Calculated properties

Ti3VSe8 [P-3m1]
functional: r²SCAN+rVV10
energy of formation: -1.19 eV/atom

ZnSn2Se3 [Immm]
functional: DFT-r2SCAN
density: 6.088 g/cm³
mean distance to the nearest neighbour: 2.771 Å
lattice constant a: 4.011 Å
lattice constant b: 5.940 Å
lattice constant c: 12.36 Å
mean distance from the Zn site to its 6 nearest neighbours: 2.770 Å

In2Al5P5Sb2 [R3m]
functional: MACE-MPA-0 (machine-learned potential)
shear modulus (Hill average): 30.94 GPa
Young's modulus (Hill average): 81.33 GPa
elastic constant C11: 119.9 GPa
elastic constant C12: 50.52 GPa
elastic constant C13: 46.91 GPa
elastic constant C33: 129.3 GPa

VCrPt6 [P4/mmm]
functional: MACE-MPA-0 (machine-learned potential)
volume: 15.1 Å³/atom

NiSnBi [R-3m]
functional: rVV10
volume: 24.1 Å³/atom

Zr4NbCN4 [R3m], +1.2% (0001) biaxial strain
functional: PET-MAD-S 1.6 (machine-learned potential)
energy relative to the unstrained cell: 4.202 meV/atom
mean in-plane stress, positive in tension: 4.669 GPa

CaAu2Sn7 [I4/mmm]
functional: DFT-r2SCAN
volume: 26.2 Å³/atom

C6H2Br4 [P21/c]
functional: r²SCAN+D3(BJ)
energy of formation: -0.03 eV/atom

beta-gallium monosulfide [P6_3/mmc], +1.5% axial strain in the [11-20] direction
functional: CHGNet 0.3.0+D3(BJ) (machine-learned potential)
energy relative to the unstrained cell: 1.010 meV/atom
uniaxial stress, positive in tension: 0.932 GPa

MoCu5 [P-62m]
functional: MS-B86bl
remark: doubtful: it includes the strain energy of another functional's geometry
energy of formation: 0.22 eV/atom

Pt5Ag [Cmmm]
functional: DFT-r2SCAN
density: 19.28 g/cm³
mean distance to the nearest neighbour: 2.777 Å
lattice constant a: 3.981 Å
lattice constant b: 11.94 Å
lattice constant c: 3.925 Å
mean distance from the Ag site to its 12 nearest neighbours: 2.805 Å

CO2 (carbon dioxide) [Pbcn]
functional: HSE06+D3
lowest optical phonon at the zone centre (negative if imaginary): 22.58 cm⁻¹

La2Co3RuGe4 [P-4m2]
functional: PET-OMat-S (machine-learned potential)
elastic constant C44: 67.63 GPa
Poisson's ratio (Hill average): 0.296
longitudinal speed of sound in a polycrystal: 4.675 km/s
transverse speed of sound in a polycrystal: 2.517 km/s
elastic Debye temperature: 320.3 K

MnGa2SbO8 [Cmmm]
functional: TM
net moment: 0.17 μB/atom

montroydite (mercury monoxide) [Pnma]
functional: DFT (LDA)
remark: doubtful: it relaxed to a cell whose proportions differ from the given one's by over 8%
volume: 14.3 Å³/atom
expt.: volume = 16.07 Å³/atom (diffraction)

IrNi6 [R-3m]
functional: PBEsol+DMFT
largest lasting moment of a d shell in the paramagnet: 0.351 μB
largest instantaneous moment of a d shell: 1.050 μB
mass enhancement of the quasiparticles: 2.255

ZnGa3 [P4/mmm], +0.5% axial strain in the [110] direction
functional: MACE-MPA-0 (machine-learned potential)
remark: doubtful: it relaxed to a cell whose proportions differ from the given one's by over 8%
energy relative to the unstrained cell: 0.026 meV/atom
uniaxial stress, positive in tension: 0.088 GPa

YCr4C4 [I4/m]
functional: SevenNet-0 (machine-learned potential)
bulk modulus: 166 GPa

Mn2CoIn [F-43m], +2.4% (001) biaxial strain
functional: DFT-PBEsol
remark: doubtful
volume: 13.5 Å³/atom

Hf2TaS2Se4 [P3m1], -1.6% axial strain in the [0001] direction
functional: MS-PBEl
density of states within about 0.2 eV of the Fermi level: 0.296 states/eV per atom

MoFe2Pt3 [P4/mmm], -1.6% (001) biaxial strain
functional: PBEsol+DMFT
largest lasting moment of a d shell in the paramagnet: 2.473 μB
largest instantaneous moment of a d shell: 2.738 μB

Fe3Ni2 [P4/mmm]
functional: DFT-r2SCAN
volume: 11.3 Å³/atom

Cs2H2Te [C2/c]
functional: DFT-HSE06
calculated smallest direct gap: 3.672 eV
shear modulus (Hill average): 2.09 GPa
Young's modulus (Hill average): 5.87 GPa
Poisson's ratio (Hill average): 0.407
longitudinal speed of sound in a polycrystal: 1.908 km/s
transverse speed of sound in a polycrystal: 0.756 km/s

HfRhIn5 [P4/mmm]
functional: DFT-HSE06
lowest optical phonon at the zone centre (negative if imaginary): 72.13 cm⁻¹

CoZn6Pd [P4/mmm]
functional: BEEF-vdW
volume: 14.0 Å³/atom

Hf2ZrSnO8 [P-42m]
functional: DFT-r2SCAN
median energy of the optical transitions: 9.078 eV

SrGaBO4 [Pnma]
functional: MACE-MPA-0 (machine-learned potential)
bulk modulus: 111 GPa

Sc2MnMoO6 [R3]
functional: optB88-vdW+U
net moment: 0.70 μB/atom

σ-Ta2Al [P4_2/mnm], -1.2% (001) biaxial strain
functional: DFT-PBEsol
volume: 16.4 Å³/atom

Fe2Co2Pd3 [R3m]
functional: MACE-MPA-0 (machine-learned potential)
remark: without LO-TO splitting
top optical phonon: 248 cm-1

TaMoCo10 [R-3]
functional: SevenNet-l3i5 (machine-learned potential)
energy of formation: -0.05 eV/atom

LaFeO3 (lanthanum iron oxide) [P4/mbm]
functional: DFT-r2SCAN
density: 6.683 g/cm³
mean distance to the nearest neighbour: 2.092 Å
lattice constant a: 5.513 Å
lattice constant c: 3.970 Å
mean distance from the Fe site to its 6 nearest neighbours: 1.991 Å
expt.: LaFeO3 (orthorhombic, Pnma): density = 6.63 g/cm³